{"formula": "ordered PbZr0.5Ti0.5O3", "sg": "P4/mmm, No. 123", "xc": "revPBE", "computed direct gap E_g,dir [eV]": 1.704}
{"formula": "ordered CdS0.4Se0.2Te0.4", "sg": "R3m, No. 160", "case": "-0.75% uniaxial strain along [0001]", "xc": "r²SCAN", "computed direct gap E_g,dir [eV]": 0.480}
{"formula": "ordered W0.5Mo0.5SSe", "sg": "Cm, No. 8", "case": "-0.8% uniaxial strain along [010]", "xc": "PBE+D3(BJ)", "computed direct gap E_g,dir [eV]": 1.276, "expt.": "W0.5Mo0.5SSe (alloy, P63/mmc): optical gap 1.74 eV (nanostructure, UV-Vis absorbance)"}
{"formula": "YSc2AlN4", "sg": "Cm", "case": "+0.75% biaxial strain in the (100) plane", "xc": "r²SCAN", "computed direct gap E_g,dir [eV]": 1.744}
{"formula": "strontium acetylide-II", "case": "-3% uniaxial strain along [001]", "xc": "GW (G₀W₀@PBE)", "computed direct gap E_g,dir [eV]": 4.559}
{"formula": "2H-zinc monosulfide", "case": "-2.4% biaxial strain in the (0001) plane, other dimensions held", "xc": "GLLB-SC", "computed direct gap E_g,dir [eV]": 3.976, "expt.": "unstrained ZnS (2H, P63mc): band gap 3.91 eV (2 K, gap at Gamma)"}
{"formula": "BaHg2Si2Se7", "sg": "Pc", "case": "+3% biaxial strain in the (001) plane", "xc": "HSE06@PBE", "computed direct gap E_g,dir [eV]": 1.887}
{"formula": "Al2Te3", "sg": "P61", "case": "at 2 GPa", "xc": "HSE06@PBE", "computed direct gap E_g,dir [eV]": 2.002, "expt.": "Al2Te3 (hexagonal, P63mc) at ambient pressure: band gap 2.3 eV"}